Computed values

Crystal	Symmetry	Case	observed	Method	Mean atomic volume [Å3/atom]
BaTiS3	Pm-3m, No. 221	-	BaTiS3 (P63/mmc): volume 22.92 Å³/atom (diffraction)	MACE-MPA-0 (machine-learned potential)	22.4
ordered Sc0.5In0.5N	P4/mmm, No. 123	+1.2% uniaxial strain along [110]	-	DFT-PBE	12.3
La4Ti3O12	R-3, No. 148	-	volume 12.33 Å³/atom (diffraction)	DFT-PBEsol	12.1
Ga2NSb	P3m1, No. 156	-	-	DFT-PBE	19.9
TiNbRu4Al2	P4/mmm, No. 123	-2% biaxial strain in the (001) plane	-	DFT-r2SCAN	13.9
Rb2Na3CrO4	Ibam	-	-	PBE+U	19.1
SiO2	P6422	-0.8% biaxial strain in the (0001) plane	unstrained SiO2 (P6222): volume 13.23 Å³/atom (diffraction)	PET-MAD-S 1.6 (machine-learned potential)	13.6
Ga3BP3Sb	P3m1, No. 156	-	-	PET-OMat-S (machine-learned potential)	20.2